{"formula": "hafnium tin sulfide (HfSnS4)", "case": "sheet", "xc": "PW91", "ionization potential [eV]": 6.7}
{"formula": "Ni3Sn2Bi2", "sg": "C2/m", "case": "+1.5% biaxial strain in the (001) plane, other dimensions held", "xc": "PET-OMat-S (machine-learned potential)", "strain energy per atom [meV atom⁻¹]": 4.789, "average in-plane stress (tensile positive) [GPa]": 2.501}
{"formula": "indium aluminum phosphide (In5AlP6)", "sg": "Pm, monoclinic", "case": "+1% biaxial strain in the (001) plane", "xc": "DFT-PBE", "electron band mass [m_e]": 0.06}
{"formula": "WMo3Te8", "sg": "Pmm2", "case": "-2% biaxial strain in the (010) plane", "xc": "rVV10", "maximum first-shell Mo–neighbour separation r_max [Å]": 2.754, "strain perpendicular to the (010) plane [%]": 1.181}
{"formula": "Cd2STe", "sg": "P-4m2, tetragonal", "case": "+0.5% biaxial strain in the (110) plane", "xc": "Stillinger-Weber (force field)", "V/N [Å³ per atom]": 29}
{"formula": "Na3AsSe3", "sg": "P2_13, cubic", "xc": "DFT-PBE", "enthalpy of formation [eV per atom]": -0.8}
{"formula": "ScAs", "sg": "P63/mmc", "case": "started as wurtzite", "measured": "ScAs (Fm-3m): volume 20.39 Å³/atom (diffraction)", "xc": "DFT-PBEsol", "V/N [Å³ per atom]": 24}
{"formula": "ilmenite-type MnSnO3", "sg": "R-3", "case": "+1.5% biaxial strain in the (0001) plane", "xc": "DFT-HSE06", "maximum atom-resolved spin moment [μB]": 4.579}
{"formula": "Zn2GeP2Br2", "sg": "C2", "xc": "PET-OMat-S+D3(BJ) (machine-learned potential)", "enthalpy of formation [eV per atom]": -0.3}
{"formula": "cesium lead tin chloride (Cs2PbSnCl6)", "sg": "P4/mmm, tetragonal", "case": "+1.8% shear strain between [110] and [001]", "xc": "DFT-PBEsol", "directionally averaged hole effective mass (harmonic mean) [m_e]": 0.117, "strain energy per atom [meV atom⁻¹]": 0.170, "τ [GPa]": 0.090}
{"formula": "tungsten zirconium silicide (W2ZrSi2)", "sg": "I4/mmm, tetragonal", "xc": "DFT-PBEsol", "enthalpy of formation [eV per atom]": -0.3}
{"formula": "In3Al3P5As", "sg": "Pmm2, orthorhombic", "xc": "WC", "remark": "doubtful", "electron band mass [m_e]": 0.14}
{"formula": "LaScAl2O6", "sg": "I-42m", "xc": "CHGNet 0.3.0 (machine-learned potential)", "V/N [Å³ per atom]": 10}
{"formula": "scandium aluminum antimonide (ScAlSb2)", "sg": "P3m1, trigonal", "xc": "DFT (LDA)", "Voigt–Reuss–Hill shear modulus [GPa]": 9.17, "isotropic Young's modulus in the Voigt–Reuss–Hill (VRH) scheme [GPa]": 25.93, "single-crystal elastic constant C11 [GPa]": 66.86, "single-crystal elastic constant C12 [GPa]": 35.45, "single-crystal elastic constant C13 [GPa]": 41.25}
{"formula": "Sn4Se3S", "sg": "Pm-3m, cubic", "xc": "DFT-r2SCAN", "Voigt–Reuss–Hill shear modulus [GPa]": 31.34, "isotropic Young's modulus in the Voigt–Reuss–Hill (VRH) scheme [GPa]": 79.36, "single-crystal elastic constant C11 [GPa]": 139.0, "single-crystal elastic constant C12 [GPa]": 15.27, "single-crystal elastic constant C44 [GPa]": 19.14, "Voigt-Reuss-Hill Poisson ratio ν_VRH": 0.266}
{"formula": "gallium aluminum phosphide (GaAlP2)", "sg": "R3m, rhombohedral", "xc": "revPBE+D3(BJ)", "V/N [Å³ per atom]": 20}
{"formula": "yttrium indium aluminum nitride (YInAl2N4)", "sg": "Pmmm, orthorhombic", "case": "at 5 GPa", "xc": "GLLB-SC", "calculated VBM–CBM gap [eV]": 2.6}
{"formula": "ScBN2", "sg": "R3, rhombohedral", "xc": "PBE+D3(BJ)", "D_calc [g cm⁻³]": 2.984, "mean nearest-neighbour distance [Å]": 1.612, "lattice constant a [Å]": 4.963, "lattice parameter c [Å]": 19.67, "average of the 3 shortest interatomic distances from the Sc site [Å]": 2.044}
{"formula": "Ga2PAs", "sg": "P3m1, trigonal", "case": "+1.5% biaxial strain in the (0001) plane", "measured": "GaP0.5As0.5 (alloy, F-43m): smallest direct gap 2.04 eV (polycrystal, 1e+17 carriers per cm³, 300 K, electroreflectance)", "xc": "GLLB-SC", "calculated min. direct gap [eV]": 1.557}
{"formula": "intermetallic MnFeCo2", "sg": "P2/m, monoclinic", "xc": "MEAM (force field)", "remark": "without LO-TO splitting", "maximum zone-center phonon frequency (no LO-TO splitting) [cm^-1]": 290}
{"formula": "tantalum niobium carbide (TaNbC2)", "sg": "P4/mmm, tetragonal", "case": "-0.75% uniaxial strain along [110]", "xc": "WC", "frequency of the lowest Γ-point optical mode (negative values denote imaginary frequencies) [cm^-1]": 179.2}
{"formula": "molybdenum sulfide (MoS2)", "case": "sheet", "xc": "GLLB-SC", "calculated VBM–CBM gap [eV]": 2.3}
{"formula": "tantalum tungsten nitride (TaW2N3)", "sg": "Cm, monoclinic", "xc": "DFT-PBE", "near-Fermi-level density of states (DOS, window half-width ≈ 0.2 eV) [states/eV per atom]": 0.437}
{"formula": "Co2NiGaN", "sg": "P4/mmm", "xc": "DFT-PBE", "near-Fermi-level density of states (DOS, window half-width ≈ 0.2 eV) [states/eV per atom]": 0.648, "degree of spin polarisation around EF [%]": -17.86, "maximum atom-resolved spin moment [μB]": 0.686}